Computed values

GGA-PBEsol gives indium oxide [No. 164] a mass per unit volume of 7.461 g/cc, an average nearest-neighbor distance of 2.160 Å, an a-axis lattice constant of 3.427 Å, a c lattice constant of 6.075 Å and a ⟨dNN⟩ (In site, 7-fold coordination) of 2.305 Å. Experiment gives In2O3 (bixbyite, Ia-3) a density of 7.12 g/cm³ (theoretical density from X-ray cell).
GGA-PBE gives CrMnSe2 [Imm2] a mass per unit volume of 5.854 g/cc, an average nearest-neighbor distance of 2.630 Å, an a-axis lattice constant of 3.821 Å, a lattice parameter b of 11.88 Å, a c lattice constant of 6.623 Å and a ⟨dNN⟩ (Se site, 6-fold coordination) of 2.661 Å.
GGA-PBEsol predicts that ClLiNNb [No. 187] has a mass per unit volume of 4.727 g/cc, an average nearest-neighbor distance of 2.298 Å, an a-axis lattice constant of 3.033 Å, a c lattice constant of 13.17 Å and a ⟨dNN⟩ (Li site, 3-fold coordination) of 2.137 Å.
GGA-PBEsol predicts that CaMgSc4Se8 [No. 216] has a mass per unit volume of 4.073 g/cc, an average nearest-neighbor distance of 2.647 Å, an a-axis lattice constant of 11.26 Å and a ⟨dNN⟩ (Ca site, 4-fold coordination) of 2.710 Å.
GGA-PBE predicts that AgInO4Sr2 [No. 123] has a mass per unit volume of 5.263 g/cc, an average nearest-neighbor distance of 2.214 Å, an a-axis lattice constant of 4.113 Å, a c lattice constant of 8.615 Å and a ⟨dNN⟩ (Sr site, 8-fold coordination) of 2.839 Å.
GGA-PBEsol predicts that NbTaMo2 [Fm-3m] (-3% biaxial strain in the (001) plane) has a mass per unit volume of 12.30 g/cc, an average nearest-neighbor distance of 2.735 Å, a smallest first-neighbour distance of tantalum of 2.735 Å, a longest Ta bond length in the first coordination shell of 2.735 Å and a strain component in the direction normal to (001) of 2.671 %.
GGA-PBEsol predicts that orthorhombic MgGeN2 [Pna21] has a mass per unit volume of 4.406 g/cc, an average nearest-neighbor distance of 1.913 Å, an a-axis lattice constant of 5.499 Å, a lattice parameter b of 6.620 Å, a c lattice constant of 5.175 Å and a ⟨dNN⟩ (Ge site, 4-fold coordination) of 1.868 Å. When MgGeN2 (Pna21) is measured, the density is 4.41 g/cm³ (X-ray density, X-ray powder diffraction) and a = 5.494, b = 6.611, c = 5.166 Å (wurtzite-derived orthorhombic, powder, on the paper's own axes).
GGA-PBE gives La5Sn3 [No. 193] a mass per unit volume of 6.325 g/cc, an average nearest-neighbor distance of 3.308 Å, an a-axis lattice constant of 9.532 Å, a c lattice constant of 7.011 Å and a ⟨dNN⟩ (Sn site, 11-fold coordination) of 3.578 Å.
GGA-PBE gives HfSi4Ta2V [No. 25] a mass per unit volume of 9.170 g/cc, an average nearest-neighbor distance of 2.630 Å, an a-axis lattice constant of 3.262 Å, a lattice parameter b of 8.047 Å, a c lattice constant of 4.854 Å and a ⟨dNN⟩ (V site, 12-fold coordination) of 2.824 Å.
DFT-LDA gives Al3As8B5 [No. 8] a mass per unit volume of 4.499 g/cc, an average nearest-neighbor distance of 2.047 Å, an a-axis lattice constant of 12.67 Å, a lattice parameter b of 3.519 Å, a c lattice constant of 12.16 Å and a cell angle beta (conventional cell) of 91.16 deg.
GGA-PBE gives O3Se3Sr2Zr2 [No. 47] a mass per unit volume of 4.915 g/cc, an average nearest-neighbor distance of 2.478 Å, an a-axis lattice constant of 4.949 Å, a lattice parameter b of 5.392 Å, a c lattice constant of 8.135 Å and a ⟨dNN⟩ (Se site, 2-fold coordination) of 2.622 Å.
GGA-PBE gives HfLiO6ScZr [No. 82] a mass per unit volume of 5.524 g/cc, an average nearest-neighbor distance of 2.140 Å, an a-axis lattice constant of 5.525 Å, a c lattice constant of 8.225 Å and a ⟨dNN⟩ (Sc site, 4-fold coordination) of 2.151 Å.
GGA-PBE gives cadmium germanium nitride [No. 14] a mass per unit volume of 6.122 g/cc, an average nearest-neighbor distance of 1.969 Å, an a-axis lattice constant of 5.914 Å, a lattice parameter b of 6.857 Å, a c lattice constant of 5.714 Å and a cell angle beta (conventional cell) of 93.88 deg.
DFT-LDA gives Al6Co2Ni [No. 164] a mass per unit volume of 4.337 g/cc, an average nearest-neighbor distance of 2.404 Å, an a-axis lattice constant of 3.945 Å, a c lattice constant of 9.615 Å and an average Al-site bond length (first coordination sphere) of 2.534 Å.
GGA-PBE predicts that Co3Mn [No. 12] has a mass per unit volume of 8.794 g/cc, an average nearest-neighbor distance of 2.465 Å, an a-axis lattice constant of 8.270 Å, a lattice parameter b of 2.497 Å, a c lattice constant of 4.304 Å and a cell angle beta (conventional cell) of 100.1 deg.
GGA-PBEsol predicts that GeMg2O2Se2 [No. 8] has a mass per unit volume of 3.696 g/cc, an average nearest-neighbor distance of 2.001 Å, an a-axis lattice constant of 10.84 Å, a lattice parameter b of 9.209 Å, a c lattice constant of 5.604 Å and a cell angle beta (conventional cell) of 91.79 deg.
GGA-PBE predicts that HfO6Sr2Zr [No. 123] has a mass per unit volume of 6.233 g/cc, an average nearest-neighbor distance of 2.250 Å, an a-axis lattice constant of 4.161 Å, a c lattice constant of 8.323 Å and a ⟨dNN⟩ (Hf site, 6-fold coordination) of 2.078 Å.
GGA-PBE predicts that C4MoNbTi2 [No. 160] has a mass per unit volume of 6.574 g/cc, an average nearest-neighbor distance of 2.184 Å, an a-axis lattice constant of 3.096 Å, a c lattice constant of 30.37 Å and a ⟨dNN⟩ (Ti site, 6-fold coordination) of 2.179 Å.
GGA-PBE gives Hf3Si2 [No. 194] a mass per unit volume of 9.061 g/cc, an average nearest-neighbor distance of 2.601 Å, an a-axis lattice constant of 3.704 Å, a c lattice constant of 18.25 Å and a ⟨dNN⟩ (Si site, 6-fold coordination) of 2.621 Å. As measured, Hf3Si2 (U3Si2 type, P4/mbm) has a density of 10.92 g/cm³.
GGA-PBEsol gives Mg2STe [No. 115] a mass per unit volume of 3.150 g/cc, an average nearest-neighbor distance of 2.557 Å, an a-axis lattice constant of 4.291 Å, a c lattice constant of 5.963 Å and a ⟨dNN⟩ (Mg site, 4-fold coordination) of 2.619 Å.
GGA-PBE gives A15 AuZr3 (-1% equibiaxial strain in (110)) a mass per unit volume of 9.374 g/cc, an average nearest-neighbor distance of 2.828 Å, a smallest first-neighbour distance of zirconium of 2.734 Å, a longest Zr bond length in the first coordination shell of 3.393 Å and a strain component in the direction normal to (110) of 0.958 %.
r2SCAN meta-GGA predicts that AsGaInN [No. 8] has a mass per unit volume of 5.977 g/cc, an average nearest-neighbor distance of 2.153 Å, an a-axis lattice constant of 12.63 Å, a lattice parameter b of 3.712 Å, a c lattice constant of 10.80 Å and a cell angle beta (conventional cell) of 115.9 deg.
r2SCAN meta-GGA predicts that Al5As6Ga [No. 8] has a mass per unit volume of 3.961 g/cc, an average nearest-neighbor distance of 2.456 Å, an a-axis lattice constant of 17.47 Å, a lattice parameter b of 4.016 Å, a c lattice constant of 8.031 Å and a cell angle beta (conventional cell) of 103.3 deg.
GGA-PBEsol gives ilmenite-type MnNiO3 a mass per unit volume of 5.949 g/cc, an average nearest-neighbor distance of 1.876 Å, an a-axis lattice constant of 4.839 Å, a c lattice constant of 13.35 Å and a ⟨dNN⟩ (Ni site, 6-fold coordination) of 2.003 Å. Experimentally, it has a = 4.905 Å (ilmenite, 298 K).